At the PET-MAD-S 1.6+D3(BJ) (machine-learned potential) level, silicon(IV) chloride (space group I-42m, #121) (remark: without LO-TO splitting) shows a maximum zone-center phonon frequency (no LO-TO splitting) of 581 cm-1.

Measurements on PbO2 (P42/mnm) at ambient pressure find a highest zone-centre phonon of 653 cm⁻¹ (Raman). At the MACE-MPA-0 (machine-learned potential) level, plumbic oxide (space group Pnnm, #58) (under 1.5 GPa) (remark: without LO-TO splitting) shows a maximum zone-center phonon frequency (no LO-TO splitting) of 608 cm-1.

According to PET-OMat-S (machine-learned potential), BiFe4As (space group Imma, #74) (remark: without LO-TO splitting) has a maximum zone-center phonon frequency (no LO-TO splitting) of 258 cm-1.

Measurements on CaWO4 (I41/a) find a highest zone-centre phonon of 911 cm⁻¹ (room-temperature Raman scattering). According to r²SCAN, scheelite calcium wolframate (remark: without LO-TO splitting) has a maximum zone-center phonon frequency (no LO-TO splitting) of 926 cm-1.